PBEsol run on hexagonal gold lead antimonide (AuPbSb) (P6₃/mmc) finished: formation energy = -0.03 eV/atom
HSE06 run on LiAsSe2 (Cc) finished: calculated band gap = 1.13 eV [expt.: band gap = 1.11 eV (powder)]
r2SCAN run on orthorhombic GaSi₂P (Pmm2) finished: magnetic moment = 0.00 μB/atom
r²SCAN with independent particles and HSE06's gap, at long wavelengths run on K3Sb4O10(BO3) (P-1) finished: long-wave birefringence by independent particles = 0.019, long-wave refractive index by independent particles = 1.74